First-principles data

At the PET-OMat-S (machine-learned potential) level, tetragonal Mo3Ru2Cu3 in P-4m2, tetragonal shows a formation energy of 0.2 eV per atom.

According to rSCAN, tetragonal TiNiAl2 in P4/mmm, tetragonal has a density of states within about 0.2 eV of the Fermi level of 0.566 states/eV per atom and a mean Fermi velocity of 4.142 10⁵ m/s.

According to DFT (PBEsol), orthorhombic SnSi3 in Cmcm, orthorhombic has a computed band gap of 0.2 eV.

At the HISS level, HfAl2Mn3 in P4/mmm shows a lowest optical phonon at the zone centre (negative if imaginary) of 104.2 cm⁻¹.

At the AM05 level, rhombohedral TlNiF6 in R-3, rhombohedral shows a density of states within about 0.2 eV of the Fermi level of 0.401 states/eV per atom, a spin polarisation near the Fermi level of 99.81 % and a largest spin moment on one atom of 0.737 μB.

According to DFT (PBEsol), monoclinic Ga2AlP2As in Cm, monoclinic (+1.6% uniaxial strain along [100]) (remark: doubtful) has a static dielectric constant of 13.

At the DFT (PBEsol) level, Ni2GeSi in Pmc21 shows a lowest optical phonon at the zone centre (negative if imaginary) of 129.2 cm⁻¹, an electron-phonon coupling constant λ of 0.220 and an electrons' mean free path at 300 K of 13.46 nm.

At the DFT (r2SCAN) level, monoclinic Rh2Co3Ni in C2/m, monoclinic (+2% uniaxial strain along [001]) shows a volume of 12 Å³ per atom.

According to DFT (PBEsol), tetragonal Ba2As in I4/mmm, tetragonal (-1.5% biaxial strain in the (100) plane) has a volume of 35 Å³ per atom. In experiments on unstrained Ba2As (I4/mmm), the volume is 38.07 Å³/atom (diffraction).

According to DFT (r2SCAN), HfZr2NbN4 in Pmmm has a density of states within about 0.2 eV of the Fermi level of 0.326 states/eV per atom.

At the hybrid DFT (HSE06) level, rhombohedral V6Mo in R-3, rhombohedral (-1.5% biaxial strain in the (0001) plane) shows a volume of 14 Å³ per atom.

According to DFT (r2SCAN), rhombohedral Mo2AlC in R-3m, rhombohedral (on the lattice of Ti2AlC) has a density of states within about 0.2 eV of the Fermi level of 1.099 states/eV per atom and a mean Fermi velocity of 3.023 10⁵ m/s.

According to DFT (r2SCAN), ScAg5 in F-43m (remark: without LO-TO splitting) has a highest zone-center phonon frequency of 275 cm⁻¹.

According to SevenNet-0 (machine-learned potential), orthorhombic AlGa3N4 in Pmm2, orthorhombic has a lowest optical phonon at the zone centre (negative if imaginary) of 141.1 cm⁻¹.

According to DFT (PBEsol), tetragonal Ca2HFCl2 in P-4m2, tetragonal has a static dielectric constant of 11.

According to DFT (r2SCAN), orthorhombic NaCd2InSe2S2 in Fmm2, orthorhombic has a volume of 28 Å³ per atom.

At the DFT (PBEsol) level, tetragonal Cu2GaAl3 in P-4m2, tetragonal (remark: without LO-TO splitting) shows a highest zone-center phonon frequency of 316 cm⁻¹.

At the DFT (PBEsol) level, monoclinic Na2In2S3Se in C2, monoclinic shows a transverse speed of sound in a polycrystal of 1.549 km/s and an elastic Debye temperature of 173.0 K.

According to WC, triclinic La2TeSeO6F2 in P1, triclinic (remark: doubtful: it includes the strain energy of another functional's geometry) has a formation energy of -2.4 eV per atom.

At the PET-OMAD-S (machine-learned potential) level, trigonal BeHg5Se4Te2 in P3m1, trigonal shows an elastic constant C44 of 12.46 GPa, a Poisson's ratio (Hill average) of 0.404, a longitudinal speed of sound in a polycrystal of 2.821 km/s, a transverse speed of sound in a polycrystal of 1.131 km/s and an elastic Debye temperature of 124.7 K.

At the GW (G₀W₀@HSE06) level, tetragonal Zr2Co2BiSb in P-4m2, tetragonal (1 + 1 superlattice) shows a computed band gap of 1.2 eV.

According to DFT (LDA), L12 ZrPt3 (-0.75% biaxial strain in the (001) plane) has a volume of 15 Å³ per atom. Measurements on unstrained ZrPt3 (Pm-3m) find a volume of 15.88 Å³/atom (diffraction).

According to SG4, LaY3Ag2 in P4/mmm has a volume of 26 Å³ per atom.

According to LDA (VWN), tetragonal ZrNi2Si2 in I4/mmm, tetragonal (at 5 GPa) has a computed band gap of 0.0 eV.